Experimentally, unstrained Bi2Te3 (R-3m) has a volume of 33.95 Å³/atom (diffraction). With PBE+D3(BJ), we obtain for Bi2Te3 (space group R-3m) (-2% isotropic strain within the (0001) plane) an average volume per atom of 33 Å³/atom.